DFT results

tetragonal Nb$_{3}$C$_{2}$ (#127) by r2SCAN → second-order elastic constant C$_{33}$ 445.8 GPa, second-order elastic constant C$_{44}$ 129.8 GPa, ν$_{H}$ 0.273, polycrystalline P-wave velocity 7.434 km s⁻¹, polycrystalline shear wave velocity 4.156 km s⁻¹, elastic-constant Debye temperature T$_{D}$ 599.6 K
hexagonal ZnCu (#187) by SCAN → volume 12.2 Å³/atom [measured: ZnCu (Pm-3m): volume 12.77 Å³/atom (diffraction)]
monoclinic MgB$_{2}$Se$_{3}$S (#8) by PBEsol → B$_{0}$ 36 GPa
hexagonal SrNi$_{2}$Zn$_{3}$ (#191) by PBEsol (remark: without LO-TO splitting) → highest optical phonon frequency at Γ 254 1/cm